Compound	Symmetry	Case	lab value	Method	Calculated electronic band gap [eV]
RuPt3Ni2	P3m1	-	-	PBEsol+DMFT	0.00
1T-PdSe2	-	-2% uniaxial strain along [0001]	unstrained PdSe2 (layered pentagonal, Pbca): band gap 0.5 eV (optical transmission and reflection)	WC	0.00
MgMnPt2	Pmmm	at 1.5 GPa	-	HSE06	0.00
MoP	P-6m2	+0.75% shear strain between [11-20] and [1-100]	unstrained MoP (P-6m2): band gap 0 eV (a metal, no gap)	HSE06	0.00
LN-type ZnSnO3	-	+1.5% uniaxial strain along [1-100]	unstrained ZnSnO3 (R3c): band gap 3.4 eV	LDA	1.32
Ge4Si	I4/mmm	-	Ge0.8Si0.2 (diamond, random alloy, Fd-3m): band gap 0.85 eV (300 K)	LDA	0.00
CuF3	P6322	-	-	HSE06	0.00
BeS	P-3m1	-	BeS (F-43m): band gap 5.5 eV	HSE06+D3(BJ)	4.51